{"formula": "Mg5Se4S", "sg": "Immm", "xc": "r²SCAN", "modulus of rigidity (G) [GPa]": 48, "E-modulus [GPa]": 117}
{"formula": "Mn₃Os₅", "sg": "Cmmm", "xc": "r²SCAN", "modulus of rigidity (G) [GPa]": 161, "E-modulus [GPa]": 402}
{"formula": "HMoSnV₂", "sg": "Ama2", "xc": "r²SCAN", "modulus of rigidity (G) [GPa]": 99, "E-modulus [GPa]": 254}
{"formula": "AsCd₃I₃", "sg": "Pnma", "xc": "r2SCAN+rVV10", "modulus of rigidity (G) [GPa]": 8.9, "E-modulus [GPa]": 24}
{"formula": "FeCoGe2", "sg": "P21", "xc": "r²SCAN", "modulus of rigidity (G) [GPa]": 84, "E-modulus [GPa]": 211}
{"formula": "AgCs₂F₆Tl", "sg": "Fm3̄m", "xc": "r2SCAN+rVV10", "modulus of rigidity (G) [GPa]": 17, "E-modulus [GPa]": 46}
{"formula": "Ir₁₂Mg₂Si₇", "sg": "P6̄", "xc": "r²SCAN", "modulus of rigidity (G) [GPa]": 80, "E-modulus [GPa]": 217}
{"formula": "MnN", "sg": "F-43m", "xc": "r2SCAN+rVV10", "modulus of rigidity (G) [GPa]": 38, "E-modulus [GPa]": 105}
{"formula": "In₂SeSn", "sg": "I4̄2d", "xc": "r2SCAN+rVV10", "modulus of rigidity (G) [GPa]": 17, "E-modulus [GPa]": 45}
{"formula": "lithium nitride", "sg": "P6/mmm", "xc": "r²SCAN", "modulus of rigidity (G) [GPa]": 37, "E-modulus [GPa]": 90}
{"formula": "BaCu₂O₈V₂", "sg": "I4̄2d", "xc": "r2SCAN+U", "modulus of rigidity (G) [GPa]": 39, "E-modulus [GPa]": 98}
{"formula": "CuGa₃P₂Se₂", "sg": "C2", "xc": "r²SCAN", "modulus of rigidity (G) [GPa]": 42, "E-modulus [GPa]": 107}
{"formula": "C₂HfTa", "sg": "R3̄m", "xc": "r²SCAN", "modulus of rigidity (G) [GPa]": 220, "E-modulus [GPa]": 529, "measured": "C2HfTa (alloy, Fm-3m): Young's modulus = 523.8 GPa"}
{"formula": "La₃MoO₆", "sg": "R3̄", "xc": "r2SCAN+U", "modulus of rigidity (G) [GPa]": 39, "E-modulus [GPa]": 105}
{"formula": "CeF₇Hf", "sg": "P2₁", "xc": "r2SCAN+rVV10", "modulus of rigidity (G) [GPa]": 23, "E-modulus [GPa]": 55}
{"formula": "copper diphosphide", "sg": "P2₁/c", "xc": "r²SCAN", "modulus of rigidity (G) [GPa]": 59, "E-modulus [GPa]": 147}